Computed values

Within DSH, the point defect V<sub>S</sub><sup>0</sup> (5-fold site) in CsLiMgS<sub>2</sub> in C2/m, #12 (cell size N<sub>atoms</sub> = 30) is found to have a theoretical gap between the highest occupied and lowest unoccupied levels of 3.092 eV. The (100) surface of Cu2Ge in P4/nmm (9.2 Å film) was studied in HSE06, where its theoretical energy band gap equals 0.00 eV. The point defect I<sub>Se</sub> in a sheet of ordered GaSe<sub>0.5</sub>S<sub>0.5</sub> (sublattice concentration 1/8) was studied in HSE06, where its lattice constant a equals 3.708 Å, its length of lattice vector b equals 6.434 Å, its vertical height h between the lowest and highest atoms equals 5.040 Å, its mean distance between the dopant and its 3 nearest neighbours equals 2.946 Å and its relative change in area per atom equals 1.424 %. Within r2SCAN, Ti<sub>2</sub>AlO<sub>5</sub>(0 0 1) in Cmcm, #63 (9.7 Å slab) is found to have a WF of 3.13 eV. Pd substituting for Ni (next to 4 Fe, 2 Ni and 6 Pt) in Fe3Co2Pt3Ni4 in Pmm2 (1 in 16) was studied in PET-OMat-S (machine-learned potential), where its substitution energy equals 0.20 eV. Within PET-MAD-S 1.6 (machine-learned potential), Ir<sub>21</sub>AlCd<sub>2</sub> in Immm, #71 is found to have a G<sub>H</sub> of 137.4 GPa, a Hill Young's modulus E<sub>H</sub> of 350.4 GPa, a highest zone-center phonon frequency of the computed cell of 275.9 cm-1, a mixing energy relative to Ir<sub>7</sub>Cd and Ir<sub>7</sub>Al in the Fm-3m structure of -8.073 meV per atom, a Hill-averaged Poisson ratio of 0.275 and a polycrystalline P-wave velocity of 4.647 km s⁻¹. Au substituting for Al (site 5 of 5) in TiAl3 in I4/mmm (4.17% Au) was studied in HLE17, where its average DOS within approximately ±0.4 eV of the Fermi level equals 0.487 states/eV per atom. In the lab, YNbO4 (C2/c) shows a band gap of 4.1 eV (powder, absorption edge and luminescence excitation). YNbO4 in P2/c was studied in HSE06, where its theoretical max. energy gap near E<sub>F</sub> equals 4.977 eV and its theoretical gap between the highest occupied and lowest unoccupied levels equals 4.977 eV. Within r2SCAN, the point defect V<sub>As</sub><sup>0</sup> (site 1 of 2) in GaAl<sub>2</sub>N<sub>2</sub>As in P1, #1 (cell size N<sub>atoms</sub> = 24) is found to have a mean radial shift ⟨Δr⟩ of the defect's first neighbours (negative if inward) of -0.312 Å and a maximum atomic displacement in the host lattice of 0.559 Å. The point defect Ga<sub>Zn</sub> (site 2 of 5) in Ba<sub>2</sub>CuZn<sub>7</sub> in P-4m2, #115 (7.14% Ga doping) was studied in LDA, where its average DOS within approximately ±0.4 eV of the Fermi level equals 0.544 states/eV per atom. Within LDA, a neutral Si vacancy in Zr6MnSi2 in P31m (27-atom cell) is found to have an average DOS within approximately ±0.4 eV of the Fermi level of 1.108 states/eV per atom. Within r2SCAN, the point defect In<sub>Si</sub> (site 2 of 2) in Pt<sub>4</sub>Ni<sub>2</sub>GeSi<sub>2</sub> in Pm, #6 (sublattice concentration 1/8) is found to have an average DOS within approximately ±0.4 eV of the Fermi level of 0.303 states/eV per atom. ordered Hg<sub>0.5</sub>Zn<sub>0.5</sub>S in I-42d, #122 was studied in PBEsol, where its average electron effective mass equals 0.07 mₑ. Within r2SCAN, the point defect Ga<sub>Ti</sub> in AlB2-type TiB<sub>2</sub> in P6/mmm, #191 (sublattice concentration 1/8) is found to have a substitution energy of 5.74 eV. Within HISS, the point defect Ag<sub>Ir</sub> in SrIr<sub>2</sub>Ge<sub>2</sub> in I4/mmm, #139 (sublattice concentration 1/10) is found to have an average DOS within approximately ±0.4 eV of the Fermi level of 0.271 states/eV per atom. Within HSE06, Pb<sub>3</sub>Sn<sub>2</sub>S<sub>3</sub>Se<sub>2</sub> in I4mm, #107 is found to have a theoretical energy band gap of 0.45 eV. A neutral In-on-Bi antisite in Ag4InBi in F-43m (24-atom cell, from the pure elements) was studied in PBEsol (remark: doubtful), where its ΔE<sub>f</sub> equals 0.10 eV. Within LDA, Sc<sub>4</sub>Pt<sub>2</sub>AuAg in R-3m, #166 (remark: doubtful: it includes the strain energy of another functional's geometry) is found to have an E<sub>form</sub> of -0.93 eV per atom. Within r2SCAN, BaRu2O6 in Pbam is found to have a lattice constant a of 6.053 Å, a length of lattice vector b of 10.14 Å, a lattice parameter c of 3.765 Å, a mass density of 6.261 g/cm^3, an average nearest-neighbor distance of 1.997 Å and a minimum distance between any two atoms of 1.883 Å. Within PBEsol, Au<sub>2</sub>AgZn(1 1 0) in P4/mmm, #123 (8.5 Å slab) is found to have a WF of 4.72 eV. Measurements on MgV2O6 (C2/m) find a volume of 11.28 Å³/atom (diffraction). Within mBEEF, MgV2O6 in C2/m (remark: doubtful: this method may have relaxed the cell to another structure than the given one) is found to have an average volume per atom of 13.4 A^3/atom. CoNi<sub>3</sub>(1 0 0) in Imm2, #44 (7.3 Å slab) was studied in PET-OMat-S (machine-learned potential), where its surface energy per unit area equals 2.46 J/m². An isolated sheet of AlPS<sub>4</sub> in C2/m, #12 (3L) was studied in HSE06+D3, where its ionization energy equals 6.81 eV. Within TASK, the point defect H<sub>i</sub><sup>0</sup> in CsHSe in P-1, #2 (cell size N<sub>atoms</sub> = 36) is found to have a net spin magnetic moment per cell of 1 Bohr magnetons and a maximum local spin moment of 0.420 Bohr magnetons.